Calculated properties

## Ag2RaGeSe4 (space group I222)
r2SCAN results
band gap E_g neglecting spin-orbit coupling (r2SCAN): 0.59 eV

## RuTeSe (space group P213)
r2SCAN results
band gap E_g neglecting spin-orbit coupling (r2SCAN): 0.56 eV

## Sr7SiN6 (space group Pbcn)
r2SCAN results
band gap E_g neglecting spin-orbit coupling (r2SCAN): 1.66 eV

## ZnNa2SiTe4 (space group I-42m)
r2SCAN results
band gap E_g neglecting spin-orbit coupling (r2SCAN): 0.79 eV

## InSiTe (space group R-3m)
r2SCAN results
band gap E_g neglecting spin-orbit coupling (r2SCAN): 0.62 eV

## Fr2KLuCl6 (space group Fm-3m)
r2SCAN results
band gap E_g neglecting spin-orbit coupling (r2SCAN): 5.85 eV

## Ag5(PO4)F2 (space group Amm2)
r2SCAN results
band gap E_g neglecting spin-orbit coupling (r2SCAN): 0.38 eV

## BeCu2SiTe4 (space group I-42m)
r2SCAN results
band gap E_g neglecting spin-orbit coupling (r2SCAN): 0.33 eV

## LiK5Ge2O7 (space group P2_1/c)
r2SCAN results
band gap E_g neglecting spin-orbit coupling (r2SCAN): 3.96 eV

## K3Nb(O2)4 (potassium tetraperoxoniobate) (space group I-42m)
r2SCAN results
band gap E_g neglecting spin-orbit coupling (r2SCAN): 3.30 eV

## Bi4PaLaSr2 (space group P2/m)
r2SCAN results
band gap E_g neglecting spin-orbit coupling (r2SCAN): 0.47 eV

## Cu2ZnSiSeS3 (space group Cm)
r2SCAN results
band gap E_g neglecting spin-orbit coupling (r2SCAN): 1.44 eV

## TlRbCl2F2 (space group Cmcm)
r2SCAN results
band gap E_g neglecting spin-orbit coupling (r2SCAN): 2.64 eV

## 2H-tungsten diselenide (space group P6_3/mmc)
r2SCAN results
band gap E_g neglecting spin-orbit coupling (r2SCAN): 1.14 eV
measured: band gap 1.22 eV (indirect)

## C30H18N4O6 (space group P1)
r2SCAN results
band gap E_g neglecting spin-orbit coupling (r2SCAN): 1.92 eV

## C4H10Sb (space group P-1)
r2SCAN results
band gap E_g neglecting spin-orbit coupling (r2SCAN): 1.51 eV

## Li2Cs2P2S6 (space group C2/m)
r2SCAN results
band gap E_g neglecting spin-orbit coupling (r2SCAN): 2.99 eV

## Ba(OH)Br (barium hydroxybromide) (space group Pnma)
r2SCAN results
band gap E_g neglecting spin-orbit coupling (r2SCAN): 5.06 eV

## carlinite (thallous sulfide)
r2SCAN results
band gap E_g neglecting spin-orbit coupling (r2SCAN): 1.19 eV
measured: band gap 1.12 eV (anti-CdI2-type superstructure, optical absorption)

## RhSc3S6 (space group R-3)
r2SCAN results
band gap E_g neglecting spin-orbit coupling (r2SCAN): 0.89 eV

## Sr2Ge2S5 (space group P2_1/c)
r2SCAN results
band gap E_g neglecting spin-orbit coupling (r2SCAN): 2.48 eV

## KGe2Se4 (space group Cm)
r2SCAN results
band gap E_g neglecting spin-orbit coupling (r2SCAN): 1.77 eV

## ScSe2Br2 (space group P-1)
r2SCAN results
band gap E_g neglecting spin-orbit coupling (r2SCAN): 1.33 eV

## CeBaTl2Cl8 (space group Pmmm)
r2SCAN results
band gap E_g neglecting spin-orbit coupling (r2SCAN): 0.40 eV